1. tetragonal ZrPdIn$_{2}$ (space group P4/mmm), neutral indium self-interstitial, supercell size: 32 atoms: r²SCAN+SOC density of electronic states g(E) within roughly 0.4 eV on either side of the Fermi level 0.419 states/eV per atom
2. hexagonal UIr$_{3}$B$_{2}$ (space group P6/mmm), iron dopant on an iridium site, 1/18 substitution: PBEsol (remark: doubtful) density of electronic states g(E) within roughly 0.4 eV on either side of the Fermi level 1.100 states/eV per atom, spin polarization P close to the Fermi level 62.60 %, M$_{tot}$ per cell 11.09 Bohr magnetons, largest atomic spin magnetic moment 1.857 Bohr magnetons
3. B2 TiCo (space group Pm-3m): MS-PBEl density of electronic states g(E) within roughly 0.4 eV on either side of the Fermi level 0.643 states/eV per atom, spin polarization P close to the Fermi level 58.76 %, largest atomic spin magnetic moment 1.307 Bohr magnetons
4. trigonal VSnS$_{2}$Se$_{2}$ (space group P-3m1), bismuth dopant on a tin site, 1/4 substitution: rVV10 density of electronic states g(E) within roughly 0.4 eV on either side of the Fermi level 0.531 states/eV per atom, spin polarization P close to the Fermi level 59.42 %, M$_{tot}$ per cell 3.91 Bohr magnetons, largest atomic spin magnetic moment 1.206 Bohr magnetons
5. D022 Pd$_{3}$In: r²SCAN+SOC density of electronic states g(E) within roughly 0.4 eV on either side of the Fermi level 0.484 states/eV per atom
6. tetragonal LiRaAgAs$_{2}$ (space group I-4m2), neutral radium monovacancy, supercell size: 25 atoms: PBEsol density of electronic states g(E) within roughly 0.4 eV on either side of the Fermi level 0.246 states/eV per atom
7. monoclinic Ti$_{2}$IrSi$_{2}$ (space group C2/m): PBEsol density of electronic states g(E) within roughly 0.4 eV on either side of the Fermi level 0.627 states/eV per atom
8. monoclinic NiPt (space group P2/m): PBEsol density of electronic states g(E) within roughly 0.4 eV on either side of the Fermi level 1.490 states/eV per atom, spin polarization P close to the Fermi level -39.07 %, largest atomic spin magnetic moment 0.745 Bohr magnetons [experiment: Ni0.5Pt0.5 (alloy, Fm-3m): ordered moment 0.28 μB (for Ni, magnetic diffuse neutron scattering)]